When unstrained InBr (Cmcm) is measured, the volume is 32.67 Å³/atom (diffraction).
Task: estimate the AM05 result for InBr in Cmcm, no. 63 (-4.5% isotropic strain within the (010) plane).
Answer: volume 30.1 Å³/atom

Q: What does HSE06 hybrid DFT give for Pb$_{2}$CdZnSe$_{4}$ in Pm, no. 6?
A: The volume is 32.1 Å³/atom.

Q: What does rev-vdW-DF2 give for V$_{4}$ZrS$_{10}$ in P$\bar{3}$m1, no. 164 (-3% isotropic strain within the (0001) plane)?
A: The volume is 17.1 Å³/atom.

Task: estimate the r2SCAN+rVV10 result for MgSn$_{5}$O$_{6}$ in P4mm, no. 99 (under 3 GPa pressure).
Answer: volume 15.9 Å³/atom

Q: What does BEEF-vdW give for HfV$_{2}$C$_{2}$ in R$\bar{3}$m, no. 166?
A: The volume is 11.7 Å³/atom.

Task: estimate the r2SCAN meta-GGA result for ZrTiFe2Ir2In2 in P-4m2.
Answer: volume 15.5 Å³/atom

As measured, GeBr4 (P21/c) at ambient pressure has a volume of 34.68 Å³/atom (93 K, diffraction).
Q: What does DFT-LDA give for GeBr4 in I-42m (at 4.5 GPa)?
A: The volume is 25.1 Å³/atom.

Q: What does HSE06 hybrid DFT give for AlGa$_{4}$NP$_{4}$ in R3m, no. 160 (-3% isotropic strain within the (0001) plane)?
A: The volume is 17.5 Å³/atom.

In experiments on C24H12F6 (P-1), the volume is 11.04 Å³/atom (293 K, diffraction).
Q: What does rVV10 give for C$_{24}$H$_{12}$F$_{6}$ in P$\bar{1}$, no. 2?
A: The volume is 10.2 Å³/atom.

Q: What does r2SCAN meta-GGA give for SrYF$_{5}$ in C2/c, no. 15?
A: The volume is 13.6 Å³/atom.

Q: What does EAM (force field) give for Pt$_{4}$PdFe$_{7}$ in P$\bar{1}$, no. 2?
A: The volume is 12.4 Å³/atom.

Task: estimate the HSE06 hybrid DFT result for Ba$_{2}$Ge$_{2}$AsP$_{3}$ in C2, no. 5 (under uniaxial strain of -1.6% in the [001] direction).
Answer: volume 26.4 Å³/atom

Q: What does PET-OMat-S (machine-learned potential) give for Cs2BaClI3 in Immm?
A: The volume is 58.2 Å³/atom.

In the lab, unstrained C4H10N2O4 (Pccn) shows a volume of 8.60 Å³/atom (293 K, diffraction).
Task: estimate the r2SCAN+D3(BJ) result for C$_{4}$H$_{10}$N$_{2}$O$_{4}$ in Pccn, no. 56 (-2% isotropic strain within the (010) plane).
Answer: volume 8.1 Å³/atom

Task: estimate the r2SCAN meta-GGA result for Ni$_{4}$Rh in I4/m, no. 87.
Answer: volume 11.3 Å³/atom

Task: estimate the BEEF-vdW result for TiNb in Pmm2.
Answer: volume 17.6 Å³/atom

Q: What does PET-OMat-S (machine-learned potential) give for Cd$_{4}$Hg$_{2}$SeTe$_{5}$ in Cm, no. 8 (under 1 GPa pressure)?
A: The volume is 34.5 Å³/atom.

Task: estimate the PET-OMat-S (machine-learned potential) result for Rh$_{3}$Ni$_{5}$ in I$\bar{4}$m2, no. 119.
Answer: volume 12.1 Å³/atom

Task: estimate the OFR2 result for Mn2CoSn in F-43m (at 15 GPa) (remark: doubtful).
Answer: volume 12.2 Å³/atom

Q: What does WC give for K2LaRuO6 in Fm-3m?
A: The volume is 15.2 Å³/atom.

Q: What does r2SCAN meta-GGA give for Hf2TeSe in P-6m2 (remark: doubtful)?
A: The volume is 21.1 Å³/atom.

Task: estimate the r2SCAN+rVV10 result for C$_{5}$FeS$_{5}$ in C2/c, no. 15 (under 4 GPa pressure).
Answer: volume 17.8 Å³/atom

Task: estimate the GGA-PBEsol result for YAuTe$_{2}$ in R$\bar{3}$m, no. 166.
Answer: volume 27.4 Å³/atom

Q: What does GGA-PBEsol give for Nb$_{3}$MnFe$_{2}$ in P4/mmm, no. 123?
A: The volume is 13.9 Å³/atom.